Computed values

Q: What does DFT-HSE06 give for As1 I1 Ra2 (space group R$\bar{3}$m)?
A: The calculated E$_g$^dir is 1.952 eV.

Q: What does DFT-HSE06 give for a (10$\bar{1}$0) slab of Fr3 I1 O1 (space group P6$_3$/mmc) (7.0 Å thick film)?
A: The calculated E$_g$^dir is 2.398 eV.

Q: What does HISS give for As1 Sc1 Te1 (space group Pnma)?
A: The calculated E$_g$^dir is 0.735 eV.

Task: estimate the DFT-r2SCAN result for a (11$\bar{2}$0) slab of Br6 Cs1 Sb1 Sn1 (space group P312) (11.2 Å thick film).
Answer: calculated E$_g$^dir 2.546 eV

Q: What does PBEsol+D3(BJ) give for a (010) slab of As2 Ga3 P1 (space group Cc) (17.8 Å thick film)?
A: The calculated E$_g$^dir is 1.000 eV.

Q: What does HSE06+D3 give for a sheet of Pt4S3Se5 (space group Pm) (1 layer)?
A: The calculated E$_g$^dir is 2.104 eV.

Task: estimate the HSE06+D3 result for a sheet of GaSe2 (space group P-1) (2 layers).
Answer: calculated E$_g$^dir 1.518 eV and harmonic mean of the directional hole effective masses 2.326 mₑ

Q: What does DFT-r2SCAN give for a (100) slab of Mg1 O2 Zn1 (space group P4/nmm) (9.0 Å thick film)?
A: The calculated E$_g$^dir is 1.382 eV.
When Mg1 O2 Zn1 (alloy, P63mc) is measured, the band gap is 4.5 eV (film).

Task: estimate the DFT-HSE06 result for a (010) slab of Ag1 In1 Mg2 S4 (space group Cm) (8.1 Å thick film).
Answer: calculated E$_g$^dir 2.601 eV

Q: What does DFT-PBEsol give for a (010) slab of Ba1 I1 S1 (space group C2/m) (12.7 Å thick film)?
A: The calculated E$_g$^dir is 1.436 eV.

Task: estimate the DFT-HSE06 result for a (11$\bar{2}$0) slab of Al2 O6 Pb1 Zr1 (space group P$\bar{3}$m1) (5.2 Å thick film).
Answer: calculated E$_g$^dir 3.092 eV

Task: estimate the DFT-PBEsol result for a (11$\bar{2}$0) slab of Cs2 S3 Te1 Y2 (space group P3m1) (8.3 Å thick film).
Answer: calculated E$_g$^dir 1.876 eV

Q: What does DFT-HSE06 give for the (010) surface of Ag3AuS2 (space group Ibam) (12.7 Å film)?
A: The calculated E$_g$^dir is 2.369 eV.

Task: estimate the DFT-PBEsol result for a (100) slab of Cd1 O6 Sn1 W1 (space group P4$_2$nm) (4.8 Å thick film).
Answer: calculated E$_g$^dir 2.641 eV

Q: What does DFT-HSE06 give for a (110) slab of Ca1 P1 Se3 (space group P2$_1$/c) (9.0 Å thick film)?
A: The calculated E$_g$^dir is 0.976 eV.

Task: estimate the HSEsol+SOC result for the (010) surface of In3Al2As4Sb (space group Imm2) (6.4 Å film).
Answer: calculated E$_g$^dir 1.027 eV

Q: What does HISS+SOC give for Ba7 O1 Sb4 (space group C2/m)?
A: The calculated E$_g$^dir is 1.808 eV.

Q: What does DFT-HSE06 give for F6 Na2 Th1 (space group P$\bar{3}$1m)?
A: The calculated E$_g$^dir is 8.936 eV.

Q: What does rVV10 give for S1 Se3 Sn2 (space group Cm)?
A: The calculated E$_g$^dir is 0.403 eV.

Task: estimate the DFT-r2SCAN result for Cd3HgSe4 (space group Pmc21).
Answer: calculated E$_g$^dir 0.640 eV

Task: estimate the HISS result for the (11-20) surface of Cd5S3Te2 (space group R3m) (4.3 Å film).
Answer: calculated E$_g$^dir 3.234 eV

Q: What does DFT-HSE06 give for Bi1 K2 Na1 (space group P6$_3$/mmc)?
A: The calculated E$_g$^dir is 0.407 eV.

Q: What does DFT-PBEsol give for a (101) film of Br1 La1 O1 (approx. thickness 14 Å, Bi instead of the outermost La)?
A: The calculated E$_g$^dir is 2.341 eV.

Q: What does HISS give for a sheet of Mg1 Mo1 O4 (space group C2/c) (2 monolayers)?
A: The calculated E$_g$^dir is 5.525 eV.
Measurements on bulk Mg1 Mo1 O4 (C2/m) find a band gap of 4.97 eV (single crystal, optical absorption edge).

Task: estimate the DFT-PBEsol result for the (110) surface of Ba2AuSb (space group Fm-3m) (11.5 Å film).
Answer: calculated E$_g$^dir 0.625 eV

Task: estimate the DFT-HSE06 result for O6 Sr1 V2 (space group C2/c).
Answer: calculated E$_g$^dir 4.791 eV

Task: estimate the DFT-HSE06 result for a (11$\bar{2}$0) slab of Ag1 Cl6 Cs1 Sn1 (space group P312) (13.6 Å thick film).
Answer: calculated E$_g$^dir 3.063 eV

Q: What does DFT-HSE06 give for zircon-type ScVO$_4$ (space group I4$_1$/amd)?
A: The calculated E$_g$^dir is 4.252 eV.
In the lab, it shows an optical gap of 3.49 eV (77 K, lowest band of the luminescence excitation spectrum).

Q: What does GW (G0W0 from PBEsol) give for Ca2 Mg1 O3 (space group Immm)?
A: The calculated E$_g$^dir is 5.885 eV.

Task: estimate the r²SCAN+SOC result for a (11$\bar{2}$0) slab of Ag1 As2 Au1 Ba2 (space group P$\bar{6}$m2) (9.1 Å thick film).
Answer: calculated E$_g$^dir 0.609 eV

Task: estimate the r²SCAN+rVV10 result for a sheet of ZrTiS2Se2 (space group P2/m) (2 layers) (remark: doubtful: the gap is so narrow that the bands may be crossed or inverted).
Answer: calculated E$_g$^dir 0.210 eV

Task: estimate the DFT-PBEsol result for a (001) slab of O2 Pb1 (space group Pnma) (8.5 Å thick film) (remark: doubtful: the cells may differ in a second way, such as a distortion that only some of them made, so their differences needn't come from the stated change).
Answer: calculated E$_g$^dir 0.581 eV